DFT results

compound  space group  case  experimental value  theory  remark  result
Cu2InAlS2Se2  No. 1  -  -  hybrid DFT (HSE06)  -  volume 21.7 Å³/atom
BaSrSe2O6  No. 148  +0.5% uniaxial strain along [1-100]  -  MACE-MPA-0 (machine-learned potential)  -  volume 18.8 Å³/atom
W3Ge  Pm-3n  on the lattice of Cr3Ge  -  SevenNet-l3i5 (machine-learned potential)  without LO-TO splitting  top optical phonon 450 cm-1
zinc blende magnesium telluride  -  -  MgTe (P63mc): volume = 32.42 Å³/atom (diffraction)  SOGGA  -  volume 33.2 Å³/atom
InS  Pnnm  -2.4% biaxial strain in the (100) plane  -  DFT (r2SCAN)  -  energy relative to the unstrained cell 5.882 meV/atom; mean in-plane stress, positive in tension -1.627 GPa
BaMg2Sb2  No. 164  -  volume = 31.92 Å³/atom (diffraction)  DFT (r2SCAN)  -  volume 32.6 Å³/atom
tristrontium tungstate (Sr3WO6)  No. 12  -  -  DFT (r2SCAN)  -  mean distance from Sr to its 5 nearest neighbours 2.508 Å
Ca2Zn3S5  R3m  -  -  TM  -  calculated band gap 2.06 eV
TaNbCo3Ag  R3m  -  -  hybrid DFT (HSE06)  -  volume 13.8 Å³/atom
In2Ga2AsP2Sb  P2  at 2 GPa  -  HSEsol  -  calculated smallest direct gap 0.611 eV
NiPtB2  No. 119  at 4.5 GPa  -  DFT (r2SCAN)  -  density of states within about 0.2 eV of the Fermi level 0.137 states/eV per atom
La2ScSn2  No. 71  on the lattice of La2ScGe2  -  r²SCAN+SOC  -  density of states within about 0.2 eV of the Fermi level 0.851 states/eV per atom
Sr2IrPtIn4  No. 38  -  -  hybrid DFT (HSE06)  -  lowest optical phonon at the zone centre (negative if imaginary) 69.69 cm⁻¹
Ti2Ni3Pd3  C222  -  -  LAK  doubtful: it includes the strain energy of another functional's geometry  energy of formation -0.31 eV/atom
Mg2Cd2HgS5  No. 44  -  -  DFT (r2SCAN)  without LO-TO splitting  top optical phonon 359 cm-1
Rb3AuSeS  No. 161  -  -  DFT (LDA)  -  hole mass (harmonic mean over directions) 3.187 m_e
Ag3SnF7  Cm  -  -  DFT (PBEsol)  -  lowest optical phonon at the zone centre (negative if imaginary) 24.88 cm⁻¹
RbPbSbCl6  No. 149  -  -  DFT (PBEsol)  -  mean electron mass 0.75 m_e
Mg2HfS3O  Cm  -  -  hybrid DFT (HSE06)  -  energy of formation -1.88 eV/atom
Cu2TiBr6  No. 148  -  -  HLE17  doubtful  hole mass (harmonic mean over directions) 1.223 m_e
Ti2CCl2 MXene  -  -  -  DFT (LDA)  -  calculated band gap 0.00 eV
Sc2InAlN4  No. 160  +0.75% biaxial strain in the (0001) plane  -  DFT (r2SCAN)  -  lattice constant a 3.168 Å; lattice constant c 30.65 Å; density 5.380 g/cm³; mean distance to the nearest neighbour 2.205 Å; shortest distance from N to its first shell of neighbours 2.130 Å; longest distance from N to its first shell of neighbours 2.324 Å
TiMnRhSn  F-43m  -  -  HSE12  -  calculated smallest direct gap 1.822 eV; hole mass (harmonic mean over directions) 0.404 m_e
PbB2HfS6  No. 148  -  -  DFT (LDA)  -  calculated smallest direct gap 1.281 eV